First-principles data

1. PbSiGe$_2$ (space group P-4m2, #115), lattice parameters set to SnSiGe$_2$ values: LAK theoretical band gap 0.0 eV
2. Na3As-type Rb$_3$Sb: PBE0@PBE theoretical band gap 1.3 eV; vs observed: Rb3Sb (β, Fm-3m): band gap = 1.0 eV
3. InGaPBi (space group P3m1, #156): HSE06 theoretical band gap 0.0 eV
4. TaVSi2 (space group R-3m): PBE theoretical band gap 0.0 eV
5. Ti$_2$ZrHfSi$_4$ (space group Pm, #6), -1% equibiaxial strain in (001): PBEsol theoretical band gap 0.0 eV
6. Si2SSe3 (space group C2): HSE06@PBE theoretical band gap 3.3 eV
7. Hf$_2$SrBaO$_6$ (space group R3m, #160): HSEsol theoretical band gap 5.1 eV
8. Ge3SnTi2O9 (space group P4/mmm): PBE theoretical band gap 1.4 eV
9. Ge-III: HSE06@PBE theoretical band gap 0.7 eV
10. Zr$_2$N (space group P4$_2$/mnm, #136), ε$_{biax}$ = -4.5% in the (001) plane, all other strains zero: PW91 theoretical band gap 0.0 eV
11. SiC$_7$ (space group P-43m, #215): PBE+D3(BJ) theoretical band gap 2.7 eV
12. Bi$_2$PtIn$_2$ (space group C2/c, #15), +1.2% equibiaxial strain in (001): PBEsol theoretical band gap 0.0 eV
13. cubic TiBaO$_3$ (space group Pm-3m, #221): HSE06 theoretical band gap 3.2 eV; vs observed: band gap = 3.41 eV (thermal gap from high-temperature equilibrium conductivity (above 600 C), conductivity minimum vs PO2)
14. Zn$_3$CdMg$_2$O$_6$ (space group P3m1, #156), -2.4% equibiaxial strain in (11-20): PBEsol theoretical band gap 1.4 eV
15. GaInSSe (space group P-6m2, #187), uniaxial ε_[1-100] = -3%, ε$_⊥$ = 0: PBE+D3(BJ) theoretical band gap 0.8 eV
16. Ti$_2$PbBaO$_6$ (space group P4/mmm, #123): HSEsol theoretical band gap 3.0 eV
17. Au$_2$Y (space group P6/mmm, #191), pressure: 3 GPa: WC theoretical band gap 0.0 eV
18. CuGaCl4 (space group P2/m): r²SCAN+D3(BJ) theoretical band gap 1.0 eV
19. AlY$_2$BN$_4$ (space group Pm, #6): HSE06@PBE theoretical band gap 1.3 eV
20. W3MoSe8 (space group P-6m2): HSE06@PBE theoretical band gap 1.3 eV
21. ThCN (space group C2/m, #12), -2% equibiaxial strain in (100): HSE06 theoretical band gap 2.0 eV
22. CdZnSSe (space group Pm, #6): HSE06@PBE theoretical band gap 1.8 eV; vs observed: Cd0.5Zn0.5S0.5Se0.5 (wurtzite, P63mc): band gap = 2.43 eV (film, 300 K, optical transmission)
23. Sn$_3$Pb$_2$BaO$_9$ (space group P4/mmm, #123), uniaxial ε_[110] = +4.5%, ε$_⊥$ = 0: PBEsol theoretical band gap 0.6 eV
24. MgCu2 (space group I4/mmm), +1.5% uniaxial strain along [100]: PBE+D3(BJ) theoretical band gap 0.0 eV; vs observed: unstrained MgCu2 (Fd-3m): band gap = 0 eV (a metal, no gap)